First-principles data

formula & symmetry & case & measured & functional & result \\
\hline
Cu4Ti3 & I4/mmm, tetragonal & (001) in-plane biaxial strain of +1.2% & unstrained Cu4Ti3 (I4/mmm): volume 13.86 Å³/atom (diffraction) & DFT-r2SCAN & volume 13.9 Å3/atom \\
AgIn6Ni4Pd & P2/m, monoclinic & - & - & BEEF-vdW & E_form -0.13 eV atom⁻¹ \\
Au2SbSe & R-3m, rhombohedral & - & - & DFT-r2SCAN & density of states N(E) averaged over approximately EF ± 0.2 eV 0.391 states/eV per atom; avg. Fermi velocity vF 8.591 10⁵ m/s \\
AsMnPd5 & P4/mmm, tetragonal & spin-parallel state & - & SCAN+rVV10 & net magnetic moment μ 0.64 μB/atom \\
CaCd2P2 & P-3m1 & - & band gap 1.58 eV (powder, photoluminescence) & DFT-PBEsol & calculated minimum direct energy gap 0.883 eV \\
F6MoNaRb & P312, trigonal & - & - & DFT-PBEsol & E_form -2.65 eV atom⁻¹ \\
P2Pb2Ra & P-3m1, trigonal & - & - & SCAN0 & calculated minimum direct energy gap 1.666 eV \\
Al2AsP & Pmn2_1, orthorhombic & - & - & vdW-DF-cx & electron effective mass 0.32 m_e \\